Computed values

Crystal, Symmetry, Case, Theory, Remark, Result, measured
cesium manganese fluoride (CsMnF4), #85, -, r2SCAN+U, -, formation energy -2.98 eV/atom, -
Fe-Hf-Al compound Fe2HfAl, #225, -, r2SCAN, -, V/N 14.4 Å^3/atom, -
KC8 (potassium graphite), #70, -, r2SCAN+rVV10, -, magnetization M 0.00 μB/atom, -
TaNdON2, #62, -, PBE, -, formation energy -1.85 eV/atom, -
cesium cadmium niobium sulfide (Cs2Cd3Nb2S9), #1, -, "G₀W₀@r2SCAN, before the exciton", -, "calculated QP gap Eg (G₀W₀, no e–h interaction) 3.59 eV", -
potassium manganese phosphide (K2MnP), #129, -, r2SCAN, -, V/N 38.5 Å^3/atom, -
Ba2Cu3O4Cl2, I4/mmm, -, HSE06, -, maximum local moment m_max 0.72 μB; magnetization 0.05 T; energy of the lowest non-ferromagnetic order relative to the ferromagnetic state -107 meV per magnetic atom, "ordered moment 0.58 μB (for Cu, 5 K, neutron powder diffraction)"
barium lead vanadium oxide (Ba2PbV2O8), #166, -, r2SCAN, -, volumetric mass density 5.85 g/cm³; decomposition energy ΔEd (compound minus competing phases) 25 meV/atom; energy of cohesion 5.76 eV/atom, -
CsUF6 (cesium hexafluorouranate(V)), #148, -, r2SCAN, -, calculated band gap 2.13 eV, -
calcium lead chloride (CaPb3Cl8), #166, -, HSE06+D3, -, formation energy -1.60 eV/atom, -
Rb2Hf2O5, C2/m, -, HSE06, -, calculated band gap 5.13 eV, -
Cs3Co2O5, C2/m, -, r2SCAN+U, the magnetic order is undecided, maximum local moment m_max 2.86 μB; magnetization 0.06 T; energy of the lowest non-ferromagnetic order relative to the ferromagnetic state -232 meV per magnetic atom, -
Chevrel phase Mo6EuS8, -, -, r2SCAN, -, calculated band gap 0.00 eV, -
Ga2ZnSiSb4, #121, -, HSE06+D3, -, formation energy -0.07 eV/atom, -
Ti6Nb7Mo3Cu2, P4mm, compare: mixture, RPBE, -, volume calculated with the RPBE functional 16.98 Å^3/atom; RPBE enthalpy of formation ΔHf at 0 K -0.046 eV/atom, -
BaPdSe2O6, #15, -, r2SCAN+rVV10, -, V/N 16.8 Å^3/atom, -
Na2MnO4 (sodium manganate), #70, -, r2SCAN+U, -, maximum local moment m_max 0.83 μB; magnetization 0.00 T; energy of the lowest non-ferromagnetic order relative to the ferromagnetic state -4 meV per magnetic atom, -
lithium iron oxide (Li2FeO3), #9, -, PBE+U, -, V/N 8.7 Å^3/atom, -
tantalum rhenium nitride (Ta2ReN2), #139, -, r2SCAN, -, volumetric mass density 16.65 g/cm³; energy of cohesion 7.61 eV/atom; DOS at the Fermi level 0.11 per eV per atom, -
scandium niobium sulfide (ScNbS2), #194, NM calculation, r2SCAN, -, volumetric mass density 5.00 g/cm³; energy of cohesion 5.39 eV/atom; DOS at the Fermi level 1.02 per eV per atom, -
RbFeF4 (rubidium tetrafluoroferrate(III)), #123, -, r2SCAN, -, maximum local moment m_max 3.94 μB; magnetization 0.00 T; energy of the lowest non-ferromagnetic order relative to the ferromagnetic state -155 meV per magnetic atom, -
Ra3Dy4O9, P-62c, no spin, r2SCAN, -, volumetric mass density 8.50 g/cm³, -
rhenium cobalt silicide (Re6Co6Si), #166, -, r2SCAN, -, occupied Co d-state mismatch relative to palladium 0.15 eV, -
rock salt strontium telluride, -, -, r2SCAN, -, magnetization M 0.00 μB/atom, -
Na2MoO4 (sodium molybdate), #63, -, HSE06, -, calculated band gap 5.92 eV, "Na2MoO4 (Fd-3m): optical gap 4.57 eV (absorption edge from [F(R)hv]^2 plot, UV-Vis diffuse reflectance)"
chromium oxide (Cr5O12), #60, -, r2SCAN+U, -, volumetric mass density 3.12 g/cm³; decomposition energy ΔEd (compound minus competing phases) -7 meV/atom, -
BaHfCl6, Fddd, -, PBE, -, formation energy -2.14 eV/atom, -
LaAsTe, #11, -, r2SCAN+rVV10, -, magnetization M 0.00 μB/atom, -
cesium mercury selenide (CsHg2Se3), #5, -, r2SCAN+rVV10, -, V/N 32.9 Å^3/atom, -
TlRuP2O8, #148, -, r2SCAN, -, magnetization M 0.00 μB/atom, -
KSrSb, P4/nmm, -, PBE, -, formation energy -0.76 eV/atom, -
CaBe2Sb2, P-3m1, -, HSE06, -, calculated minimum direct band gap 1.57 eV; volumetric mass density 4.55 g/cm³, -